{"formula": "praseodymium nitride (PrN)", "sg": "Fm-3m, cubic", "xc": "HSEsol", "magnetization M [Bohr magnetons per atom]": 0.93}
{"formula": "Fe3CoB4", "sg": "Pm", "xc": "DFT-PBE", "magnetization M [Bohr magnetons per atom]": 0.43}
{"formula": "chromium silicide (CrSi2)", "sg": "Fm-3m, cubic", "xc": "WC", "magnetization M [Bohr magnetons per atom]": 0.76}
{"formula": "manganese nickel vanadium oxide (Mn2NiV6O18)", "sg": "P-1, triclinic", "xc": "PBE+U", "magnetization M [Bohr magnetons per atom]": 0.44}
{"formula": "Heusler TiCo2Mn", "sg": "Fm-3m", "xc": "rSCAN", "remark": "doubtful", "magnetization M [Bohr magnetons per atom]": 1.25}
{"formula": "cubic double perovskite CoPb2TeO6", "xc": "revTPSS", "remark": "not the ground state", "magnetization M [Bohr magnetons per atom]": 0.30}
{"formula": "La2TiFeO6", "sg": "P4/mmm", "xc": "DFT-PBE", "magnetization M [Bohr magnetons per atom]": 0.32}
{"formula": "lithium iron niobium oxide (LiFeNbO4)", "sg": "Imma, orthorhombic", "case": "spins ferromagnetic", "xc": "DFT (r2SCAN)", "magnetization M [Bohr magnetons per atom]": 0.57}
{"formula": "NiFe intermetallic", "sg": "R-3m, rhombohedral", "experimental value": "NiFe (alloy, Fm-3m): saturation moment per atom = 1.64 μB (magnetic induction)", "xc": "WC", "magnetization M [Bohr magnetons per atom]": 1.44}
{"formula": "Ni6InSn intermetallic", "sg": "P4/mmm, tetragonal", "xc": "DFT-PBE", "magnetization M [Bohr magnetons per atom]": 0.10}
{"formula": "WVS4", "sg": "P-3m1", "case": "+1% biaxial strain in the (0001) plane", "xc": "PBE+D3(BJ)", "magnetization M [Bohr magnetons per atom]": 0.13}
{"formula": "MnCo7 intermetallic", "sg": "P4/mmm, tetragonal", "case": "+2% biaxial strain in the (001) plane", "xc": "DFT-PBEsol", "magnetization M [Bohr magnetons per atom]": 1.86}
{"formula": "HfTi2VO8", "sg": "P2", "case": "+2% uniaxial strain along [010], other dimensions held", "xc": "DFT-PBE", "magnetization M [Bohr magnetons per atom]": 0.08}
{"formula": "magnesium copper tungsten oxide (MgCuW2O8)", "sg": "P2, monoclinic", "xc": "TPSS", "magnetization M [Bohr magnetons per atom]": 0.08}
{"formula": "WVS2Te2", "sg": "P-6m2, hexagonal", "case": "on the lattice of WMoS2Te2", "xc": "PBE+D3(BJ)", "magnetization M [Bohr magnetons per atom]": 0.16}
{"formula": "iron nickel boride (FeNiB)", "sg": "Fmmm, orthorhombic", "case": "-2% biaxial strain in the (010) plane", "xc": "WC", "magnetization M [Bohr magnetons per atom]": 0.58}
{"formula": "VPt2Se4Te2", "sg": "C2/m, monoclinic", "xc": "vdW-DF", "magnetization M [Bohr magnetons per atom]": 0.19}
{"formula": "CdI2-type MnI2", "xc": "DFT (LDA)", "remark": "not the ground state", "magnetization M [Bohr magnetons per atom]": 1.67}
{"formula": "Cr2AlBi intermetallic", "sg": "P2_1, monoclinic", "case": "+1% biaxial strain in the (001) plane", "xc": "DFT (LDA)", "magnetization M [Bohr magnetons per atom]": 0.45}
{"formula": "Ba3ZrOsO7", "sg": "I4mm", "xc": "optB88-vdW", "magnetization M [Bohr magnetons per atom]": 0.01}
{"formula": "Pb2AsVO6", "sg": "Pmm2, orthorhombic", "xc": "DFT-PBE", "magnetization M [Bohr magnetons per atom]": 0.02}
{"formula": "Li3Al2NiO6", "sg": "C2/m", "xc": "MS2", "magnetization M [Bohr magnetons per atom]": 0.08}
{"formula": "Co2PdNi", "sg": "R-3m", "case": "-1% biaxial strain in the (0001) plane", "xc": "DFT-PBEsol", "magnetization M [Bohr magnetons per atom]": 1.04}
{"formula": "RuIrCo intermetallic", "sg": "P3m1, trigonal", "xc": "DFT (r2SCAN)", "magnetization M [Bohr magnetons per atom]": 0.00}
{"formula": "Mn2P", "sg": "P-62m", "case": "spins ferromagnetic", "xc": "RPBE", "magnetization M [Bohr magnetons per atom]": 1.19}
{"formula": "FeAl", "sg": "Pm-3m", "case": "+1% uniaxial strain along [001]", "xc": "DFT-PBEsol", "magnetization M [Bohr magnetons per atom]": 0.35}
{"formula": "FeVO4-II", "xc": "RPBE", "remark": "not the ground state", "magnetization M [Bohr magnetons per atom]": 0.83}
{"formula": "AgCo intermetallic", "sg": "Pmmn, orthorhombic", "case": "on the lattice of AgAl", "xc": "DFT-PBE", "magnetization M [Bohr magnetons per atom]": 0.92}
{"formula": "magnesium zinc iron fluoride (MgZnFe2F10)", "sg": "C2, monoclinic", "xc": "DFT (r2SCAN)", "remark": "not the ground state", "magnetization M [Bohr magnetons per atom]": 0.71}
{"formula": "manganese lead germanide (Mn6PbGe)", "sg": "P4/mmm, tetragonal", "xc": "MS2", "remark": "not the ground state", "magnetization M [Bohr magnetons per atom]": 1.75}
{"formula": "vanadium tin selenide (VSnSe4)", "sg": "P3m1, trigonal", "case": "at 1.5 GPa", "xc": "DFT (LDA)", "magnetization M [Bohr magnetons per atom]": 0.18}
{"formula": "Mn3SnN", "sg": "Pm-3m", "experimental value": "Mn3SnN (perovskite, Pm-3m): saturation moment per atom = 0.396 μB (ferromagnetic, per Mn atom)", "xc": "SCAN", "magnetization M [Bohr magnetons per atom]": 2.08}